Simulation summary

Formula & Symmetry & System & Theory & Result & experimental value \\
\hline
tetragonal Ge₃Si & No. 122 & temperature: 300 & Boltzmann equation in PET-MAD (on a structure that the potential relaxed and DFT didn't) & average lattice thermal conductivity at 300 K from the Boltzmann transport equation with a machine-learned potential 43.20 W/(m K); κ_L along the highest-κ_L direction (BTE, MLIP, 300 K) 44.00 W/(m K); lowest directional lattice thermal conductivity at 300 K from the Boltzmann transport equation with a machine-learning interatomic potential 41.4 W/(m K); κ_L,max/κ_L,min at 300 K (MLIP, BTE) 1.06; direction-averaged LTC in the isotopically pure limit at 300 K (MLP-based phonon BTE) 48.10 W/(m K); mean ratio of phonon linewidth to phonon frequency at 300 K from the Boltzmann equation with MLIP force constants 0.3 % & - \\
Y2ZnP2S & R3m & temperature: 300 & Boltzmann equation in PET-MAD, on a structure that the potential relaxed and DFT didn't & average lattice thermal conductivity at 300 K from the Boltzmann transport equation with a machine-learned potential 7.93 W/(m K); κ_L along the highest-κ_L direction (BTE, MLIP, 300 K) 8.82 W/(m K); lowest directional lattice thermal conductivity at 300 K from the Boltzmann transport equation with a machine-learning interatomic potential 6.14 W/(m K); κ_L,max/κ_L,min at 300 K (MLIP, BTE) 1.44; direction-averaged LTC in the isotopically pure limit at 300 K (MLP-based phonon BTE) 8.02 W/(m K); mean ratio of phonon linewidth to phonon frequency at 300 K from the Boltzmann equation with MLIP force constants 1.3 % & - \\
BaCd2P2 & P-3m1 & temperature: 300 & Boltzmann equation in PET-MAD, on a structure that the potential relaxed and DFT didn't & average lattice thermal conductivity at 300 K from the Boltzmann transport equation with a machine-learned potential 5.60 W/(m K); κ_L along the highest-κ_L direction (BTE, MLIP, 300 K) 5.97 W/(m K); lowest directional lattice thermal conductivity at 300 K from the Boltzmann transport equation with a machine-learning interatomic potential 4.85 W/(m K); κ_L,max/κ_L,min at 300 K (MLIP, BTE) 1.23; direction-averaged LTC in the isotopically pure limit at 300 K (MLP-based phonon BTE) 5.85 W/(m K); mean ratio of phonon linewidth to phonon frequency at 300 K from the Boltzmann equation with MLIP force constants 1.1 % & - \\
monoclinic BaSrGe₂O₆ & No. 15 & temperature: 300 & Boltzmann equation in PET-OMat, on a structure that the potential relaxed and DFT didn't & average lattice thermal conductivity at 300 K from the Boltzmann transport equation with a machine-learned potential 1.41 W/(m K); κ_L along the highest-κ_L direction (BTE, MLIP, 300 K) 1.88 W/(m K); lowest directional lattice thermal conductivity at 300 K from the Boltzmann transport equation with a machine-learning interatomic potential 1.04 W/(m K); κ_L,max/κ_L,min at 300 K (MLIP, BTE) 1.82; direction-averaged LTC in the isotopically pure limit at 300 K (MLP-based phonon BTE) 1.42 W/(m K); mean ratio of phonon linewidth to phonon frequency at 300 K from the Boltzmann equation with MLIP force constants 4.1 % & - \\
Ca3Bi2 & P-3m1 & temperature: 300 & Boltzmann equation in PET-MAD (on a structure that the potential relaxed and DFT didn't) & average lattice thermal conductivity at 300 K from the Boltzmann transport equation with a machine-learned potential 1.90 W/(m K); κ_L along the highest-κ_L direction (BTE, MLIP, 300 K) 2.00 W/(m K); lowest directional lattice thermal conductivity at 300 K from the Boltzmann transport equation with a machine-learning interatomic potential 1.80 W/(m K); κ_L,max/κ_L,min at 300 K (MLIP, BTE) 1.11; direction-averaged LTC in the isotopically pure limit at 300 K (MLP-based phonon BTE) 1.90 W/(m K); mean ratio of phonon linewidth to phonon frequency at 300 K from the Boltzmann equation with MLIP force constants 3.1 % & - \\
monoclinic In₂Se₃ & No. 5 & temperature: 300 & Boltzmann equation in PET-MAD, on a structure that the potential relaxed and DFT didn't & average lattice thermal conductivity at 300 K from the Boltzmann transport equation with a machine-learned potential 2.62 W/(m K); κ_L along the highest-κ_L direction (BTE, MLIP, 300 K) 2.84 W/(m K); lowest directional lattice thermal conductivity at 300 K from the Boltzmann transport equation with a machine-learning interatomic potential 2.32 W/(m K); κ_L,max/κ_L,min at 300 K (MLIP, BTE) 1.23; direction-averaged LTC in the isotopically pure limit at 300 K (MLP-based phonon BTE) 2.65 W/(m K); mean ratio of phonon linewidth to phonon frequency at 300 K from the Boltzmann equation with MLIP force constants 1.4 % & In2Se3 (α): thermal conductivity 1.05 W/(m K) (300 K) \\
monoclinic NaSi₂P₅ & No. 12 & temperature: 300 & Boltzmann equation in PET-MAD, on a structure that the potential relaxed and DFT didn't & average lattice thermal conductivity at 300 K from the Boltzmann transport equation with a machine-learned potential 3.97 W/(m K); κ_L along the highest-κ_L direction (BTE, MLIP, 300 K) 9.70 W/(m K); lowest directional lattice thermal conductivity at 300 K from the Boltzmann transport equation with a machine-learning interatomic potential 0.66 W/(m K); κ_L,max/κ_L,min at 300 K (MLIP, BTE) 14.80; direction-averaged LTC in the isotopically pure limit at 300 K (MLP-based phonon BTE) 3.99 W/(m K); mean ratio of phonon linewidth to phonon frequency at 300 K from the Boltzmann equation with MLIP force constants 1.9 % & - \\
orthorhombic MgCrO₄ & No. 63 & temperature: 300 & Boltzmann equation in PET-MAD, on a structure that the potential relaxed and DFT didn't & average lattice thermal conductivity at 300 K from the Boltzmann transport equation with a machine-learned potential 8.20 W/(m K); κ_L along the highest-κ_L direction (BTE, MLIP, 300 K) 11.46 W/(m K); lowest directional lattice thermal conductivity at 300 K from the Boltzmann transport equation with a machine-learning interatomic potential 6.05 W/(m K); κ_L,max/κ_L,min at 300 K (MLIP, BTE) 1.89; direction-averaged LTC in the isotopically pure limit at 300 K (MLP-based phonon BTE) 8.28 W/(m K); mean ratio of phonon linewidth to phonon frequency at 300 K from the Boltzmann equation with MLIP force constants 1.7 % & - \\
Tl3LaCu2Te4 & C2/m & temperature: 300 & Boltzmann equation in PET-MAD, on a structure that the potential relaxed and DFT didn't & average lattice thermal conductivity at 300 K from the Boltzmann transport equation with a machine-learned potential 0.33 W/(m K); κ_L along the highest-κ_L direction (BTE, MLIP, 300 K) 0.47 W/(m K); lowest directional lattice thermal conductivity at 300 K from the Boltzmann transport equation with a machine-learning interatomic potential 0.24 W/(m K); κ_L,max/κ_L,min at 300 K (MLIP, BTE) 1.98; direction-averaged LTC in the isotopically pure limit at 300 K (MLP-based phonon BTE) 0.33 W/(m K); mean ratio of phonon linewidth to phonon frequency at 300 K from the Boltzmann equation with MLIP force constants 5.9 % & - \\
chalcopyrite CuBSe₂ & - & temperature: 300 & Boltzmann equation in PET-OMAD (on a structure that the potential relaxed and DFT didn't) & average lattice thermal conductivity at 300 K from the Boltzmann transport equation with a machine-learned potential 8.10 W/(m K); κ_L along the highest-κ_L direction (BTE, MLIP, 300 K) 8.60 W/(m K); lowest directional lattice thermal conductivity at 300 K from the Boltzmann transport equation with a machine-learning interatomic potential 7.80 W/(m K); κ_L,max/κ_L,min at 300 K (MLIP, BTE) 1.10; direction-averaged LTC in the isotopically pure limit at 300 K (MLP-based phonon BTE) 8.50 W/(m K); mean ratio of phonon linewidth to phonon frequency at 300 K from the Boltzmann equation with MLIP force constants 1.1 % & - \\
half-Heusler TaFeSb & - & temperature: 300 & Boltzmann equation in PET-MAD, on a structure that the potential relaxed and DFT didn't & average lattice thermal conductivity at 300 K from the Boltzmann transport equation with a machine-learned potential 28.01 W/(m K); κ_L along the highest-κ_L direction (BTE, MLIP, 300 K) 28.01 W/(m K); lowest directional lattice thermal conductivity at 300 K from the Boltzmann transport equation with a machine-learning interatomic potential 28.01 W/(m K); κ_L,max/κ_L,min at 300 K (MLIP, BTE) 1.00; direction-averaged LTC in the isotopically pure limit at 300 K (MLP-based phonon BTE) 28.20 W/(m K); mean ratio of phonon linewidth to phonon frequency at 300 K from the Boltzmann equation with MLIP force constants 0.4 % & thermal conductivity 8.8 W/(m K) (polycrystal, 295 K, laser flash) \\
trigonal BaInSnP₂ & No. 164 & temperature: 300 & Boltzmann equation in PET-MAD, on a structure that the potential relaxed and DFT didn't & average lattice thermal conductivity at 300 K from the Boltzmann transport equation with a machine-learned potential 5.53 W/(m K); κ_L along the highest-κ_L direction (BTE, MLIP, 300 K) 6.92 W/(m K); lowest directional lattice thermal conductivity at 300 K from the Boltzmann transport equation with a machine-learning interatomic potential 2.76 W/(m K); κ_L,max/κ_L,min at 300 K (MLIP, BTE) 2.50; direction-averaged LTC in the isotopically pure limit at 300 K (MLP-based phonon BTE) 5.79 W/(m K); mean ratio of phonon linewidth to phonon frequency at 300 K from the Boltzmann equation with MLIP force constants 0.9 % & - \\
trigonal NaSrLaBr₆ & No. 143 & temperature: 300 & Boltzmann equation in PET-MAD, on a structure that the potential relaxed and DFT didn't & average lattice thermal conductivity at 300 K from the Boltzmann transport equation with a machine-learned potential 0.89 W/(m K); κ_L along the highest-κ_L direction (BTE, MLIP, 300 K) 1.16 W/(m K); lowest directional lattice thermal conductivity at 300 K from the Boltzmann transport equation with a machine-learning interatomic potential 0.75 W/(m K); κ_L,max/κ_L,min at 300 K (MLIP, BTE) 1.54; direction-averaged LTC in the isotopically pure limit at 300 K (MLP-based phonon BTE) 0.89 W/(m K); mean ratio of phonon linewidth to phonon frequency at 300 K from the Boltzmann equation with MLIP force constants 4.8 % & - \\
orthorhombic BaB₂Se₂S₂ & No. 22 & temperature: 300 & Boltzmann equation in PET-MAD, on a structure that the potential relaxed and DFT didn't & average lattice thermal conductivity at 300 K from the Boltzmann transport equation with a machine-learned potential 3.68 W/(m K); κ_L along the highest-κ_L direction (BTE, MLIP, 300 K) 7.71 W/(m K); lowest directional lattice thermal conductivity at 300 K from the Boltzmann transport equation with a machine-learning interatomic potential 1.59 W/(m K); κ_L,max/κ_L,min at 300 K (MLIP, BTE) 4.83; direction-averaged LTC in the isotopically pure limit at 300 K (MLP-based phonon BTE) 3.86 W/(m K); mean ratio of phonon linewidth to phonon frequency at 300 K from the Boltzmann equation with MLIP force constants 1.8 % & - \\
rhombohedral Cs₃Li₃BiSb & No. 160 & temperature: 300 & Boltzmann equation in PET-OMAD, on a structure that the potential relaxed and DFT didn't & average lattice thermal conductivity at 300 K from the Boltzmann transport equation with a machine-learned potential 0.50 W/(m K); κ_L along the highest-κ_L direction (BTE, MLIP, 300 K) 0.56 W/(m K); lowest directional lattice thermal conductivity at 300 K from the Boltzmann transport equation with a machine-learning interatomic potential 0.39 W/(m K); κ_L,max/κ_L,min at 300 K (MLIP, BTE) 1.42; direction-averaged LTC in the isotopically pure limit at 300 K (MLP-based phonon BTE) 0.51 W/(m K); mean ratio of phonon linewidth to phonon frequency at 300 K from the Boltzmann equation with MLIP force constants 6.2 % & - \\
scheelite-type LiBiF₄ & - & temperature: 300 & Boltzmann equation in PET-MAD, on a structure that the potential relaxed and DFT didn't & average lattice thermal conductivity at 300 K from the Boltzmann transport equation with a machine-learned potential 2.15 W/(m K); κ_L along the highest-κ_L direction (BTE, MLIP, 300 K) 2.27 W/(m K); lowest directional lattice thermal conductivity at 300 K from the Boltzmann transport equation with a machine-learning interatomic potential 2.09 W/(m K); κ_L,max/κ_L,min at 300 K (MLIP, BTE) 1.09; direction-averaged LTC in the isotopically pure limit at 300 K (MLP-based phonon BTE) 2.15 W/(m K); mean ratio of phonon linewidth to phonon frequency at 300 K from the Boltzmann equation with MLIP force constants 5.9 % & - \\
KLaZn4P4 & P-3m1 & temperature: 300 & Boltzmann equation in PET-MAD, on a structure that the potential relaxed and DFT didn't & average lattice thermal conductivity at 300 K from the Boltzmann transport equation with a machine-learned potential 3.66 W/(m K); κ_L along the highest-κ_L direction (BTE, MLIP, 300 K) 4.77 W/(m K); lowest directional lattice thermal conductivity at 300 K from the Boltzmann transport equation with a machine-learning interatomic potential 1.45 W/(m K); κ_L,max/κ_L,min at 300 K (MLIP, BTE) 3.29; direction-averaged LTC in the isotopically pure limit at 300 K (MLP-based phonon BTE) 3.81 W/(m K); mean ratio of phonon linewidth to phonon frequency at 300 K from the Boltzmann equation with MLIP force constants 1.7 % & - \\
monoclinic ZnB₈O₆ & No. 12 & temperature: 300 & Boltzmann equation in PET-MAD, on a structure that the potential relaxed and DFT didn't & average lattice thermal conductivity at 300 K from the Boltzmann transport equation with a machine-learned potential 8.00 W/(m K); direction-averaged LTC in the isotopically pure limit at 300 K (MLP-based phonon BTE) 8.58 W/(m K); mean ratio of phonon linewidth to phonon frequency at 300 K from the Boltzmann equation with MLIP force constants 1.4 %; proportion of lattice thermal conductivity due to interband phonon tunnelling at 300 K (Boltzmann transport, machine-learned interatomic potential) 5 %; four-phonon scattering fraction for heat-carrying phonons at 300 K (BTE, MLIP) 7 %; thermal-conductivity-weighted median phonon mean free path at 300 K from the BTE with a machine-learning interatomic potential 12.6 nm & - \\
trigonal NaAgSc₂O₄ & No. 164 & temperature: 300 & Boltzmann equation in PET-MAD (on a structure that the potential relaxed and DFT didn't) & average lattice thermal conductivity at 300 K from the Boltzmann transport equation with a machine-learned potential 11.00 W/(m K); κ_L along the highest-κ_L direction (BTE, MLIP, 300 K) 14.50 W/(m K); lowest directional lattice thermal conductivity at 300 K from the Boltzmann transport equation with a machine-learning interatomic potential 3.90 W/(m K); κ_L,max/κ_L,min at 300 K (MLIP, BTE) 3.70; direction-averaged LTC in the isotopically pure limit at 300 K (MLP-based phonon BTE) 11.10 W/(m K); mean ratio of phonon linewidth to phonon frequency at 300 K from the Boltzmann equation with MLIP force constants 2.8 % & - \\
NaSr2AuO4 & P4/mmm & temperature: 300 & Boltzmann equation in PET-MAD (on a structure that the potential relaxed and DFT didn't) & average lattice thermal conductivity at 300 K from the Boltzmann transport equation with a machine-learned potential 4.10 W/(m K); κ_L along the highest-κ_L direction (BTE, MLIP, 300 K) 4.30 W/(m K); lowest directional lattice thermal conductivity at 300 K from the Boltzmann transport equation with a machine-learning interatomic potential 4.00 W/(m K); κ_L,max/κ_L,min at 300 K (MLIP, BTE) 1.07; direction-averaged LTC in the isotopically pure limit at 300 K (MLP-based phonon BTE) 4.10 W/(m K); mean ratio of phonon linewidth to phonon frequency at 300 K from the Boltzmann equation with MLIP force constants 4.0 % & - \\
orthorhombic ScGaSeS₂ & No. 31 & temperature: 300 & Boltzmann equation in PET-OMAD (on a structure that the potential relaxed and DFT didn't) & average lattice thermal conductivity at 300 K from the Boltzmann transport equation with a machine-learned potential 5.50 W/(m K); κ_L along the highest-κ_L direction (BTE, MLIP, 300 K) 8.90 W/(m K); lowest directional lattice thermal conductivity at 300 K from the Boltzmann transport equation with a machine-learning interatomic potential 2.40 W/(m K); κ_L,max/κ_L,min at 300 K (MLIP, BTE) 3.65; direction-averaged LTC in the isotopically pure limit at 300 K (MLP-based phonon BTE) 5.60 W/(m K); mean ratio of phonon linewidth to phonon frequency at 300 K from the Boltzmann equation with MLIP force constants 1.3 % & - \\
CaBrCl & Pnma & temperature: 300 & Boltzmann equation in PET-MAD, on a structure that the potential relaxed and DFT didn't & average lattice thermal conductivity at 300 K from the Boltzmann transport equation with a machine-learned potential 1.12 W/(m K); κ_L along the highest-κ_L direction (BTE, MLIP, 300 K) 1.42 W/(m K); lowest directional lattice thermal conductivity at 300 K from the Boltzmann transport equation with a machine-learning interatomic potential 0.88 W/(m K); κ_L,max/κ_L,min at 300 K (MLIP, BTE) 1.62; direction-averaged LTC in the isotopically pure limit at 300 K (MLP-based phonon BTE) 1.12 W/(m K); mean ratio of phonon linewidth to phonon frequency at 300 K from the Boltzmann equation with MLIP force constants 6.0 % & - \\
monoclinic IrSbAs & No. 14 & temperature: 300 & Boltzmann equation in PET-MAD, on a structure that the potential relaxed and DFT didn't & average lattice thermal conductivity at 300 K from the Boltzmann transport equation with a machine-learned potential 17.90 W/(m K); κ_L along the highest-κ_L direction (BTE, MLIP, 300 K) 19.29 W/(m K); lowest directional lattice thermal conductivity at 300 K from the Boltzmann transport equation with a machine-learning interatomic potential 16.19 W/(m K); κ_L,max/κ_L,min at 300 K (MLIP, BTE) 1.19; direction-averaged LTC in the isotopically pure limit at 300 K (MLP-based phonon BTE) 18.03 W/(m K); mean ratio of phonon linewidth to phonon frequency at 300 K from the Boltzmann equation with MLIP force constants 0.3 % & - \\
NaLi2Cu3N2 & C2 & temperature: 300 & Boltzmann equation in PET-MAD, on a structure that the potential relaxed and DFT didn't & average lattice thermal conductivity at 300 K from the Boltzmann transport equation with a machine-learned potential 3.23 W/(m K); κ_L along the highest-κ_L direction (BTE, MLIP, 300 K) 3.83 W/(m K); lowest directional lattice thermal conductivity at 300 K from the Boltzmann transport equation with a machine-learning interatomic potential 2.30 W/(m K); κ_L,max/κ_L,min at 300 K (MLIP, BTE) 1.67; direction-averaged LTC in the isotopically pure limit at 300 K (MLP-based phonon BTE) 3.26 W/(m K); mean ratio of phonon linewidth to phonon frequency at 300 K from the Boltzmann equation with MLIP force constants 2.8 % & - \\
monoclinic Ag₂ZnSiO₄ & No. 13 & temperature: 300 & Boltzmann equation in PET-MAD, on a structure that the potential relaxed and DFT didn't & average lattice thermal conductivity at 300 K from the Boltzmann transport equation with a machine-learned potential 5.62 W/(m K); κ_L along the highest-κ_L direction (BTE, MLIP, 300 K) 7.41 W/(m K); lowest directional lattice thermal conductivity at 300 K from the Boltzmann transport equation with a machine-learning interatomic potential 3.99 W/(m K); κ_L,max/κ_L,min at 300 K (MLIP, BTE) 1.86; direction-averaged LTC in the isotopically pure limit at 300 K (MLP-based phonon BTE) 5.70 W/(m K); mean ratio of phonon linewidth to phonon frequency at 300 K from the Boltzmann equation with MLIP force constants 2.1 % & - \\
monoclinic Na₂ZnNi₂O₆ & No. 12 & temperature: 300 & Boltzmann equation in PET-MAD, on a structure that the potential relaxed and DFT didn't & average lattice thermal conductivity at 300 K from the Boltzmann transport equation with a machine-learned potential 8.23 W/(m K); κ_L along the highest-κ_L direction (BTE, MLIP, 300 K) 10.75 W/(m K); lowest directional lattice thermal conductivity at 300 K from the Boltzmann transport equation with a machine-learning interatomic potential 3.76 W/(m K); κ_L,max/κ_L,min at 300 K (MLIP, BTE) 2.86; direction-averaged LTC in the isotopically pure limit at 300 K (MLP-based phonon BTE) 8.36 W/(m K); mean ratio of phonon linewidth to phonon frequency at 300 K from the Boltzmann equation with MLIP force constants 1.5 % & - \\
AgAlC2O6 & R-3 & temperature: 300 & Boltzmann equation in PET-MAD, on a structure that the potential relaxed and DFT didn't & average lattice thermal conductivity at 300 K from the Boltzmann transport equation with a machine-learned potential 4.66 W/(m K); κ_L along the highest-κ_L direction (BTE, MLIP, 300 K) 5.89 W/(m K); lowest directional lattice thermal conductivity at 300 K from the Boltzmann transport equation with a machine-learning interatomic potential 2.20 W/(m K); κ_L,max/κ_L,min at 300 K (MLIP, BTE) 2.68; direction-averaged LTC in the isotopically pure limit at 300 K (MLP-based phonon BTE) 4.69 W/(m K); mean ratio of phonon linewidth to phonon frequency at 300 K from the Boltzmann equation with MLIP force constants 1.8 % & - \\
chalcopyrite AgGaS₂ & - & temperature: 300 & Boltzmann equation in PET-MAD, on a structure that the potential relaxed and DFT didn't & average lattice thermal conductivity at 300 K from the Boltzmann transport equation with a machine-learned potential 0.98 W/(m K); κ_L along the highest-κ_L direction (BTE, MLIP, 300 K) 1.03 W/(m K); lowest directional lattice thermal conductivity at 300 K from the Boltzmann transport equation with a machine-learning interatomic potential 0.87 W/(m K); κ_L,max/κ_L,min at 300 K (MLIP, BTE) 1.18; direction-averaged LTC in the isotopically pure limit at 300 K (MLP-based phonon BTE) 0.98 W/(m K); mean ratio of phonon linewidth to phonon frequency at 300 K from the Boltzmann equation with MLIP force constants 4.0 % & thermal conductivity 1.4 W/(m K) (chalcopyrite) \\
La2NBrCl2 & C2/m & temperature: 300 & Boltzmann equation in PET-MAD, on a structure that the potential relaxed and DFT didn't & average lattice thermal conductivity at 300 K from the Boltzmann transport equation with a machine-learned potential 1.08 W/(m K); κ_L along the highest-κ_L direction (BTE, MLIP, 300 K) 1.97 W/(m K); lowest directional lattice thermal conductivity at 300 K from the Boltzmann transport equation with a machine-learning interatomic potential 0.58 W/(m K); κ_L,max/κ_L,min at 300 K (MLIP, BTE) 3.39; direction-averaged LTC in the isotopically pure limit at 300 K (MLP-based phonon BTE) 1.10 W/(m K); mean ratio of phonon linewidth to phonon frequency at 300 K from the Boltzmann equation with MLIP force constants 6.2 % & - \\
Th2AsO3 & C2/m & temperature: 300 & Boltzmann equation in PET-MAD (on a structure that the potential relaxed and DFT didn't) & average lattice thermal conductivity at 300 K from the Boltzmann transport equation with a machine-learned potential 5.90 W/(m K); κ_L along the highest-κ_L direction (BTE, MLIP, 300 K) 7.70 W/(m K); lowest directional lattice thermal conductivity at 300 K from the Boltzmann transport equation with a machine-learning interatomic potential 2.90 W/(m K); κ_L,max/κ_L,min at 300 K (MLIP, BTE) 2.68; direction-averaged LTC in the isotopically pure limit at 300 K (MLP-based phonon BTE) 5.90 W/(m K); mean ratio of phonon linewidth to phonon frequency at 300 K from the Boltzmann equation with MLIP force constants 2.0 % & - \\
orthorhombic Rb₂Pd₃Te₄ & No. 70 & temperature: 300 & Boltzmann equation in PET-MAD, on a structure that the potential relaxed and DFT didn't & average lattice thermal conductivity at 300 K from the Boltzmann transport equation with a machine-learned potential 0.39 W/(m K); κ_L along the highest-κ_L direction (BTE, MLIP, 300 K) 0.52 W/(m K); lowest directional lattice thermal conductivity at 300 K from the Boltzmann transport equation with a machine-learning interatomic potential 0.19 W/(m K); κ_L,max/κ_L,min at 300 K (MLIP, BTE) 2.76; direction-averaged LTC in the isotopically pure limit at 300 K (MLP-based phonon BTE) 0.39 W/(m K); mean ratio of phonon linewidth to phonon frequency at 300 K from the Boltzmann equation with MLIP force constants 4.1 % & - \\
trigonal LiCdInF₆ & No. 163 & temperature: 300 & Boltzmann equation in PET-MAD, on a structure that the potential relaxed and DFT didn't & average lattice thermal conductivity at 300 K from the Boltzmann transport equation with a machine-learned potential 2.41 W/(m K); κ_L along the highest-κ_L direction (BTE, MLIP, 300 K) 2.91 W/(m K); lowest directional lattice thermal conductivity at 300 K from the Boltzmann transport equation with a machine-learning interatomic potential 2.16 W/(m K); κ_L,max/κ_L,min at 300 K (MLIP, BTE) 1.35; direction-averaged LTC in the isotopically pure limit at 300 K (MLP-based phonon BTE) 2.42 W/(m K); mean ratio of phonon linewidth to phonon frequency at 300 K from the Boltzmann equation with MLIP force constants 5.4 % & - \\